* KNbS₃ (Amm2): r2SCAN (remark: doubtful: it relaxed to a cell whose proportions differ from the given one's by over 8%) average volume per atom 25 A^3/atom
* IrPt2Al2 (P-3m1), at 5 GPa: PBEsol average volume per atom 15 A^3/atom
* Be₂Si₂PBi₃ (C2): r²SCAN+D4 average volume per atom 24 A^3/atom
* zinc-blende BP (F4̄3m), under uniaxial strain of -1.6% in the [001] direction: SCAN0 average volume per atom 11 A^3/atom; vs measured: unstrained BP (F-43m): volume 11.77 Å³/atom (diffraction)
* K6B2Sb3As (P1): PBEsol average volume per atom 34 A^3/atom
* Ru₃Al₂Si (P4/mmm): HSE06 average volume per atom 13 A^3/atom
* zinc-blende HgSe (F4̄3m), (110)-plane biaxial strain: -2%: BEEF-vdW average volume per atom 31 A^3/atom; vs measured: unstrained HgSe (F-43m): volume 28.07 Å³/atom (diffraction)
* L10 PtPd (P4/mmm): PBEsol average volume per atom 15 A^3/atom
* In₂O₃ (P6₃/mmc), at a pressure of 2 GPa: TPSS average volume per atom 14 A^3/atom; vs measured: In2O3 (R-3c) at ambient pressure: volume 12.61 Å³/atom (diffraction)
* Sr₂CaCo₃Si₆ (C2/m): PBEsol average volume per atom 18 A^3/atom
* CoNiCuIn (Pmmm): PBEsol average volume per atom 13 A^3/atom
* Ca₃Ga₂As₄ (C2/c): r²SCAN0 average volume per atom 24 A^3/atom
* hexagonal-diamond Ge (P6₃/mmc), under uniaxial strain of +2% in the [11̄00] direction: LDA average volume per atom 23 A^3/atom; vs measured: unstrained Ge (Fd-3m): volume 22.63 Å³/atom (298 K, diffraction)
* In₂B₂As₃Sb (Cm): HSE06 average volume per atom 21 A^3/atom
* TlMgAlCl6 (P312): r²SCAN+SOC average volume per atom 27 A^3/atom
* TiMoCu2Ge4 (P4mm): PBEsol average volume per atom 14 A^3/atom
* SrAgO₂ (C2/m), under uniaxial strain of +1.2% in the [001] direction: LDA average volume per atom 15 A^3/atom
* hexagonal delafossite ScCuO₂: SevenNet-0 (machine-learned potential) average volume per atom 13 A^3/atom; vs measured: volume 12.78 Å³/atom (11 K, diffraction)
* ordered Ge₀.₅Si₃.₅C (R3m), at a pressure of 4 GPa: HSE06 average volume per atom 16 A^3/atom
* Mg3Nd (Fm-3m): MACE-MPA-0 (machine-learned potential) average volume per atom 25 A^3/atom; vs measured: volume 25.23 Å³/atom (diffraction)
* As₂S₃ (C2/m): r²SCAN+D3(BJ) average volume per atom 22 A^3/atom; vs measured: As2S3 (P21/c): volume 23.38 Å³/atom (diffraction)
* ordered Mg₀.₅Zn₀.₅O (Pmn2₁): LDA average volume per atom 12 A^3/atom
* PdPtSi (F4̄3m): LDA average volume per atom 15 A^3/atom
* Ba₂Sb₃AsBi₂ (P1): r2SCAN average volume per atom 36 A^3/atom